First-principles data

compound & symmetry & theory & result & measured \\
\hline
C₂₀H₁₀N₄O₂ & P-1, No. 2 & r²SCAN+rVV10 & volume 9.7 Å3/atom & volume 10.30 Å³/atom (296 K, diffraction) \\
BaPu₂F₈ & P-1, No. 2 & r²SCAN shifted to the HSE06 gap & n(589 nm) at 47° from the b axis 1.60; 589 nm refractive index for polarization 23° off the c-axis 1.61; n(589 nm) at 6° from the a axis 1.63 & - \\
CoU2O6 & P321 & r²SCAN+U & E_VBM − E_VBM(opposite spin) 0.11 eV; width of the fully spin-polarized energy window above the CBM 0.02 eV & - \\
Ni₃Cu₃Zn₂B & P-62m, No. 189 & DFT-r2SCAN & EFG Vzz (B) -0.21 ×10²¹ V/m²; (Vxx − Vyy)/Vzz at the B site 0.00; magnitude of CQ(B) 0.202 MHz; frequency of the uppermost B NQR line 0.101 MHz & - \\
AgNb₂Se₂S₄ & C2/m, No. 12 & r²SCAN+rVV10 & reflectivity (450 nm) 35 %; reflectivity (550 nm) 35 %; reflectivity (633 nm) 38 %; reflectivity (650 nm) 38 % & - \\
Rb₃NpPu₂Se₆ & C2/m, No. 12 & r²SCAN+rVV10 & E_VBM − E_VBM(opposite spin) 1.41 eV; width of the fully spin-polarized energy window above the CBM 0.98 eV & - \\
Ce(BH₄)₃ & Fm-3c, No. 226 & DFT-r2SCAN & closest B–H contact distance 1.23 Å; closest Ce–H contact distance 2.43 Å & - \\
La₂Ir₄InAs₃ & P-4m2, No. 115 & DFT-r2SCAN & number of electrons in occupied 5d states per La atom 2.2; occupied La 5d band centre relative to EF -3.01 eV; number of electrons in occupied 4f states per La atom 0.2; occupied La 4f band centre relative to EF -2.01 eV; number of electrons in occupied 5d states per Ir atom 8.0; occupied Ir 5d band centre relative to EF -3.00 eV & - \\
phosphophyllite (Zn₂Fe(PO₄)₂·4H₂O) & - & r²SCAN+U & first-order pressure coefficient of the electronic gap 13.5 meV/GPa; computed change in band gap per unit volumetric strain -0.76 eV; computed aV (lowest direct gap) -0.88 eV; volume scaling exponent of the magnetic moment 0.00; K 56.4 GPa & - \\
Sc₃AgN & Imma, No. 74 & DFT-r2SCAN & formation energy from the elements -1.02 eV per atom & - \\
C₄H₅DyN₂O₇S & P2₁/c, No. 14 & r²SCAN+rVV10 & effective mass of electrons in the [10−1] direction 7.9 m0; effective mass mn* for electrons 6° away from [101] 12 m0; me*[010] 23 m0 & - \\
V4Cr2Ge3C3 & C2/c & DFT-r2SCAN & Fermi-level density of states 0.62 per eV per atom & - \\
Sr₂Zn₂As₃ & C2/m, No. 12 & r²SCAN shifted to the HSE06 gap & long-wavelength refractive index 3.25; optical dielectric constant 10.6; optical constant n at 589 nm 3.51; long-wavelength birefringence 0.212; Δn(589 nm) 0.446; photon energy hν at the 1 per micron onset of direct absorption 1.21 eV & - \\
HfTiP & Pnma, No. 62 & DFT-r2SCAN & cohesive energy with SOC 5.90 eV per atom & - \\
aluminum thiophosphate & I222, No. 23 & r²SCAN+rVV10 & G 8.7 GPa; elastic modulus 22.2 GPa; Poisson's ratio ν 0.28; mass per unit volume 2.11 g/cm3; K 12.0 GPa; universal anisotropy index A^U 14 & - \\
Zr₆PdGe₂ & P-62m, No. 189 & DFT-r2SCAN & ε′(633 nm) -0.52; optical dielectric constant (imaginary part, 633 nm) 21 & - \\
CaMgGe₂O₆ & C2/c, No. 15 & DFT-r2SCAN & r²SCAN energy gap without spin-orbit interaction 3.43 eV & - \\
Li₂WF₆ & P4₂/mnm, No. 136 & DFT-HSE06 & largest unsigned sphere-projected magnetic moment among tungsten sites 0.93 μB & - \\
Fe₂RhBr₈ & Cm, No. 8 & r²SCAN+U+rVV10 shifted to the HSE06 gap & long-wavelength refractive index 2.32; optical dielectric constant 5.39; optical constant n at 589 nm 2.73; long-wavelength birefringence 0.270; Δn(589 nm) 0.473; photon energy hν at the 1 per micron onset of direct absorption 1.56 eV & - \\
RaSrInSbO6 & F-43m & DFT-HSE06 & computed Eg (direct) 2.65 eV; computed E_gap with SO coupling 2.64 eV; computed min. direct gap (incl. SOC) 2.64 eV & - \\
lithium tantalate & Pnma, No. 62 & DFT-HSE06 & computed Eg (direct) 4.79 eV; computed E_gap with SO coupling 4.70 eV; computed min. direct gap (incl. SOC) 4.70 eV & LiTaO3 (R3c): smallest direct gap 4.9 eV (298 K), band gap 4.5 eV (UV absorption edge) \\
La₅Ge₃C & P6₃/mcm, No. 193 & DFT-r2SCAN & absorption cross section per particle volume (C_abs/V) for a small sphere immersed in water, 400 to 700 nm 14 μm²/μm³; absorption cross section per particle volume (C_abs/V) for a small sphere immersed in water, 700 to 1350 nm 5.7 μm²/μm³ & - \\
Cu2WO5 & C2/m & DFT-r2SCAN & largest sphere-integrated spin magnetic moment 0.64 μB; total energy of the lowest non-AM ordering minus that of the lowest AM ordering -5.9 meV per magnetic atom & - \\
TaRu₃P₂ & Pmc2₁, No. 26 & DFT-r2SCAN & formation energy from the elements -0.65 eV per atom & - \\
TiCoZn₂ & Pmmn, No. 59 & DFT-r2SCAN & magnitude of CQ(Co) 25.8 MHz; frequency of the uppermost Co NQR line 5.32 MHz; EFG Vzz (Zn) 2.25 ×10²¹ V/m²; (Vxx − Vyy)/Vzz at the Zn site 0.62; magnitude of CQ(Zn) 6.65 MHz; frequency of the uppermost Zn NQR line 1.87 MHz & - \\
IrSbS & Pca2₁, No. 29 & DFT-r2SCAN & me*[010] 0.66 m0; effective mass of electrons along the crystallographic a axis 0.70 m0; electron effective mass along [001] 0.74 m0 & - \\
Tl₂Zr(AsO₄)₂ & P-3, No. 147 & r²SCAN shifted to the HSE06 gap & photon energy hν at the 1 per micron onset of direct absorption 5.00 eV; computed absorption onset relative to the band gap 0.06 eV; photon energy hν at the 10 per micron onset of direct absorption 5.18 eV; direct contribution to the absorption coefficient at 589 nm 0.00 per μm; maximum theoretical PV efficiency for a 0.5-micrometer-thick absorber (direct absorption only) 0.0 % & - \\
NbBS & R-3m & r²SCAN+rVV10 & unscreened Drude plasma frequency ħω_p 2.78 eV; lowest principal unscreened plasma frequency 0.30 eV; lowest plasmon energy 22.49 eV; total solar absorptance of an opaque surface 55 %; T_lum (film thickness 10 nm) 31 %; bandwidth of hyperbolic dispersion 0.00 eV & - \\
ZrRuPt2 & P4/mmm & DFT-r2SCAN & ħω_p 5.12 eV; Fermi-surface rms average of vF 5.06 ×10⁵ m/s; ρλ 10.2 ×10⁻¹⁶ Ω m²; lowest free-carrier plasma energy 4.77 eV; largest principal value of ωp 5.76 eV; product of bulk resistivity and mean free path (ρ0λ) along the optimal axis 8.13 ×10⁻¹⁶ Ω m² & - \\
GdNpO₅ & C2/c, No. 15 & DFT-r2SCAN & hole effective mass along c 1.0 m0; b-axis hole mass mh,b 1.1 m0; mh* normal to the bc plane 16 m0 & - \\
Ac₂RuO₆ & P2₁/c, No. 14 & DFT-r2SCAN & magnetic moment per atom 0.22 Bohr magnetons per atom & - \\
AuRhTeO₆ & P-31c, No. 163 & DFT-r2SCAN & elastic stiffness C11 285 GPa; elastic stiffness C12 147 GPa; elastic stiffness C13 91.4 GPa; elastic stiffness C33 148 GPa; elastic stiffness C44 18.9 GPa; elastic stiffness C15 -21.6 GPa & - \\